DFT-PBE run on Ni2RuSi (space group Fm-3m), lattice parameters set to RuNi2Ge values finished: density of states N(E) averaged over approximately E_F ± 0.2 eV = 1.295 states/eV per atom, average v_F = 1.667 10⁵ m/s, maximum site-projected spin moment = 0.000 Bohr magnetons
DFT-PBEsol run on HfPbO2S (space group P4/mmm), under 2.5 GPa finished: relative change in volume ΔV/V_0 = -1.935 %
DFT-r2SCAN run on WReO6 (space group Pmma) finished: atomic volume = 13.4 Å³ per atom
PBE+D3(BJ) run on MoW3Se8 (space group Pmm2) finished: atomic volume = 19.8 Å³ per atom
PBE+D3(BJ) run on SnSrLi2S4 (space group I-42m), +1.2% uniaxial deformation along [100] finished: atomic volume = 22.0 Å³ per atom [lab value: unstrained SnSrLi2S4 (I-42m): volume = 21.94 Å³/atom (296 K, diffraction)]
PBE+D3(BJ) run on Mo2S3Te (space group P3m1) finished: unit-cell parameter a = 3.232 Å, unit cell dimension c = 24.87 Å, mass density = 6.134 g/cm³, average nearest-neighbor distance ⟨d_NN⟩ = 2.458 Å, smallest first-neighbour distance of molybdenum = 2.394 Å, first-shell Mo bond distance (max.) = 2.704 Å
PET-OMat-S (machine-learned potential) run on Co2Gd (space group F-43m) finished: atomic volume = 15.3 Å³ per atom
DFT (LDA) run on Hf3Zr2O10 (space group R-3m), +1.5% biaxial strain in the (10-10) plane finished: theoretical direct gap E_g,dir = 3.507 eV